With PET-OMAD-S (machine-learned potential), we obtain for stannite CuZn2GaSe4 (space group I-42m) a heat of formation of -0.56 eV/atom.

With r²SCAN+D3(BJ), we obtain for 3R-MoS2 (space group R3m) (+1% uniaxial strain along [0001]) (remark: without LO-TO splitting) a highest-frequency Γ mode without LO–TO splitting of 471 cm^-1. When unstrained MoS2 (P63/mmc) is measured, the highest zone-centre phonon is 470 cm⁻¹ (300 K, infrared reflectivity).

Calculations on GdGaO3 (space group R3c) with DFT-r2SCAN yield a heat of formation of -2.90 eV/atom.

With DFT-PBEsol, we obtain for CuAl3 (space group C2/m) a volume per atom of 14.7 Å^3/atom.